Calculations on a neutral missing aluminum atom (5-fold site) in Al3 Ga1 La1 (I4mm, No. 107) (45-site supercell, all Δμ = 0 relative to the elemental phases) with OFR2 (remark: doubtful: it includes the strain energy of another functional's geometry) yield an E$_f$ of 0.5 eV.

With PBEsol+D3(BJ), we obtain for the (001) surface of CuP2 (P21/c) (3.4 Å film) a calculated VBM–CBM gap of 0.0 eV. Experiment gives bulk CuP2 (P21/c) a band gap of 1.51 eV (optical absorption edge at room temperature).

Calculations on a neutral missing silicon atom (site 3 of 4) in Ge1 Si2 Sn2 (P1, No. 1) (30-site supercell, all Δμ = 0 relative to the elemental phases) with r2SCAN (remark: doubtful) yield an E$_f$ of 2.6 eV.

With r2SCAN, we obtain for Pt substituting for Rh in Zr6RhSn (Pm-3) (1 in 4) a cell parameter a of 5.524 angstrom, a ⟨d⟩ from the doped site to its 12 NNs of 3.075 angstrom and a ΔV$_{atom}$/V$_{atom}$ of 0.075 %.

With OFR2, we obtain for a lead substitutional on gallium in Ag3 Al4 Ga1 La2 (P$\bar{4}$m2, No. 115) (1-in-4 replacement) (remark: doubtful: it includes the strain energy of another functional's geometry) an energy of substitution of 0.6 eV.

With HSE12s+SOC, we obtain for a La2 Pd2 Pt1(001) slab (Immm, No. 71) (4.0 Å thick layer) (remark: doubtful: it includes the strain energy of another functional's geometry) a specific surface energy of 1.6 J/m².

With HISS, we obtain for H6 Ir1 Na1 Pb1 (F$\bar{4}$3m, No. 216) a calculated VBM–CBM gap of 3.3 eV.

With LDA, we obtain for an In1 Ti2(11$\bar{2}$0) slab (P6$_3$/mmc, No. 194) (9.4 Å thick layer) (remark: doubtful: it includes the strain energy of another functional's geometry) a specific surface energy of 1.8 J/m².

Calculations on TaRu6Ga5 (Cmmm) with PBEsol yield a density of states N(E) averaged over approximately E$_F$ ± 0.4 eV of 0.653 states/eV per atom.

Calculations on a Fe1 Pt5(10$\bar{1}$0) slab (P$\bar{6}$2m, No. 189) (4.1 Å thick layer) with HSE06 yield a density of states N(E) averaged over approximately E$_F$ ± 0.2 eV of 0.491 states/eV per atom and a largest on-site spin moment of 3.708 μB.

With LDA, we obtain for an O2 Sn1 Zn1(001) slab (P$\bar{1}$, No. 2) (13.3 Å thick layer) (remark: doubtful: it includes the strain energy of another functional's geometry) a specific surface energy of 0.4 J/m².

Calculations on a nitrogen substitutional on boron in B2 Ga1 Ta5 (Fmmm, No. 69) (1-in-8 replacement) with r²SCAN+D3(BJ) yield a density of states N(E) averaged over approximately E$_F$ ± 0.4 eV of 0.387 states/eV per atom.

Calculations on an arsenic substitutional on silicon (8-fold site) in Fe5 Si3 U1 (P4/mmm, No. 123) (1-in-12 replacement) with PET-OMat-S (machine-learned potential) yield an energy of substitution of 0.9 eV.

With HSE06, we obtain for the (10-10) surface of Hf3RhCo2Al3 (P-62m) (11.9 Å film) a calculated VBM–CBM gap of 0.0 eV.

Calculations on Au substituting for Co in TiFeCo4 (F-43m) (1 in 16) with WC (remark: doubtful) yield a density of states N(E) averaged over approximately E$_F$ ± 0.4 eV of 1.225 states/eV per atom, a DOS spin polarization near E$_F$ of -56.71 %, a total spin magnetic moment of the cell of 27.48 μB and a largest on-site spin moment of 2.791 μB.

Calculations on a tungsten substitutional on magnesium in magnesium sesquicarbide (Mg$_2$C$_3$) (C2/m, No. 12) (1-in-16 replacement) with r²SCAN+rVV10 yield a total spin magnetic moment of the cell of 2 μB and a largest on-site spin moment of 0.931 μB.